At the hybrid DFT (HSE06) level, Ca2SiTe4 [P21/m] shows an enthalpy of formation of -0.99 eV/atom.
According to r2SCAN+D3(BJ), C2H4N4 [P21/c] has an enthalpy of formation of -0.07 eV/atom.
Measurements on TiRu (Pm-3m) find a formation enthalpy of -154 kJ/mol, or -0.7981 eV/atom (calorimetry). At the DFT (r2SCAN) level, CsCl-type TiRu shows an enthalpy of formation of -0.85 eV/atom.
At the DFT-PBEsol level, HfTaNbWSi2 [Ama2] shows an enthalpy of formation of -0.54 eV/atom.
According to r2SCAN+SOC, orthorhombic Y₂Sn₃ [#63] has an enthalpy of formation of -0.56 eV/atom.
According to DFT (r2SCAN), hexagonal Zr₂CoAs₂ [#194] has an enthalpy of formation of -1.04 eV/atom.
At the DFT (r2SCAN) level, orthorhombic NbSi [#65] shows an enthalpy of formation of -0.33 eV/atom.
At the DFT (r2SCAN) level, tetragonal Ag₈Si [#139] shows an enthalpy of formation of 0.10 eV/atom.
At the DFT (r2SCAN) level, Ni3Tl2SeS [R3m] shows an enthalpy of formation of -0.29 eV/atom.
At the DFT-PBEsol level, rhombohedral Fe₃CoS₆ [#148] shows an enthalpy of formation of -0.49 eV/atom.
At the DFT (r2SCAN) level, Ti3VN4 [Cmmm] shows an enthalpy of formation of -1.78 eV/atom.
At the vdW-DF-C09 level, monoclinic RhCu₇ [#10] (remark: doubtful: it includes the strain energy of another functional's geometry) shows an enthalpy of formation of 0.03 eV/atom.
At the DFT (r2SCAN) level, rhombohedral SrMgSSe [#160] shows an enthalpy of formation of -1.92 eV/atom.
At the DFT-PBEsol level, rhombohedral Hf₂ZrN₂ [#160] shows an enthalpy of formation of -1.63 eV/atom.
At the DFT (r2SCAN) level, tetragonal Cs₂RbVOF₅ [#107] shows an enthalpy of formation of -3.10 eV/atom.
According to SCAN+rVV10, CrHfF6 [I4/mmm] (spins ferromagnetic) (remark: doubtful: it includes the strain energy of another functional's geometry) has an enthalpy of formation of -3.55 eV/atom.
At the r2SCAN+rVV10 level, trigonal Cd₃SeTe₂ [#164] shows an enthalpy of formation of -0.46 eV/atom.
According to DFT (r2SCAN), Ni2Co5Cu [Cmmm] has an enthalpy of formation of 0.04 eV/atom.
According to DFT-PBEsol, RuNi3 [Pm-3m] has an enthalpy of formation of 0.15 eV/atom.
According to DFT (r2SCAN), Ni2CoAl3 [P3m1] has an enthalpy of formation of -0.19 eV/atom.
At the DFT (r2SCAN) level, RuPt4NiSi4 [Amm2] shows an enthalpy of formation of -0.58 eV/atom.
At the rev-vdW-DF2 level, trigonal ZrMoS₂Te₂ [#156] shows an enthalpy of formation of -0.82 eV/atom.
According to TM, orthorhombic TiNi₅Cu₁₀ [#65] (remark: doubtful: it includes the strain energy of another functional's geometry) has an enthalpy of formation of 0.00 eV/atom.
According to hybrid DFT (HSE06), rhombohedral SnCd₃SeTe₃ [#160] (remark: doubtful: it includes the strain energy of another functional's geometry) has an enthalpy of formation of -0.46 eV/atom.
According to DFT (r2SCAN), rhombohedral BiGaO₃ [#167] has an enthalpy of formation of -1.63 eV/atom.
At the DFT (r2SCAN) level, tetragonal PbGe₇ [#115] shows an enthalpy of formation of 0.10 eV/atom.
At the DFT (r2SCAN) level, monoclinic Mo₃Si₅Ge [#5] shows an enthalpy of formation of -0.36 eV/atom.
According to LAK, tetragonal Ba₂OSe [#129] (remark: doubtful: it includes the strain energy of another functional's geometry) has an enthalpy of formation of -2.52 eV/atom.
According to MACE-MPA-0 (machine-learned potential), tetragonal TaNbCo₃Al₃ [#99] has an enthalpy of formation of -0.27 eV/atom.
According to DFT (LDA), Hf2TlC [P63/mmc] (remark: doubtful: it includes the strain energy of another functional's geometry) has an enthalpy of formation of -0.74 eV/atom.
Measurements on SnO2 (rutile, P42/mnm) find a formation enthalpy of -138.8 kcal/mol. According to DFT-PBEsol, orthorhombic tin dioxide (SnO₂) [#61] has an enthalpy of formation of -1.72 eV/atom.
According to LAK, rhombohedral Ru₂PtAl₄ [#166] has an enthalpy of formation of -0.68 eV/atom.